First-principles data

Experimentally, Al0.5In0.5N (alloy, wurtzite, P63mc) has an optical gap of 2.56 eV (film, sputtered on sapphire, degenerate n-type 10^20-10^21 cm-3, Burstein-Moss shifted).
Task: estimate the HSE06@PBE result for a (010)-oriented surface of monoclinic InAlN2 (space group Cm, No. 8) (8.3 Å slab).
Answer: calculated lowest direct bandgap 2.117 eV

Q: What does PBE give for orthorhombic CdZnTeSe (space group Pmm2, No. 25)?
A: The crystal density is 5.393 g/cm³, the nearest-neighbor distance averaged over all atoms is 2.612 Å, the average distance from Te to its 4 nearest neighbors is 2.744 Å and the average distance from Se to its 4 nearest neighbors is 2.620 Å.

Measurements on undoped LiNbO3 (R3c) find an optical gap of 3.91 eV (UV absorption edge at an absorption coefficient of 20 cm-1).
Q: What does PBE0@PBE give for a neutral O(i) center in trigonal LiNbO3 (periodic cell with 40 atoms)?
A: The calculated max. energy gap near E_F is 5.598 eV and the calculated E_gap (HOMO-LUMO) is 5.598 eV.

Task: estimate the PBEsol result for the (11-20) surface of CdAg (space group P-6m2) (10.5 Å film) (remark: doubtful).
Answer: near-Fermi-level density of states (DOS, window half-width ≈ 0.2 eV) 0.341 states/eV per atom

Q: What does LDA give for a (11-20)-oriented surface of rhombohedral Y3In2N5 (space group R-3m, No. 166) (6.9 Å slab) (remark: doubtful: it includes the strain energy of another functional's geometry)?
A: The γ_surf is 2.08 J/m2.

Task: estimate the PBE result for Cl substituting for Se in CuFeOSe (space group P3m1) (11.1% Cl) (remark: not the ground state).
Answer: near-Fermi-level density of states (DOS, window half-width ≈ 0.4 eV) 0.703 states/eV per atom, spin polarisation near the Fermi level -51.15 %, net spin magnetic moment per cell 38.25 Bohr magnetons and maximum spin magnetic moment on a single atom 3.308 Bohr magnetons

Task: estimate the PBE result for a (110)-oriented surface of zinc-blende CdSe (6.6 Å slab).
Answer: γ_surf 0.30 J/m2

Q: What does RPBE give for a neutral V(Sn) center in rhombohedral ZnSnN2 (space group R3m, No. 160) (relative to the pure elements, supercell of 28 atoms) (remark: doubtful: it includes the strain energy of another functional's geometry)?
A: The E_f is 4.52 eV.

Q: What does r2SCAN give for a (110)-oriented surface of tetragonal CuScSe2 (space group I-42d, No. 122) (8.0 Å slab)?
A: The ionization energy is 6.03 eV.

Q: What does PBE give for hexagonal Ag4AlIn3 (space group P-6m2, No. 187)?
A: The mean atomic volume is 20.4 Å³ per atom.

Task: estimate the r2SCAN result for a (100)-oriented slab of AlCu (roughly 11 angstroms thick).
Answer: calculated band gap 0.00 eV

Task: estimate the PBE result for orthorhombic NbW2Mo2 (space group Fmmm, No. 69).
Answer: density of states at the Fermi level 0.480 states/eV per atom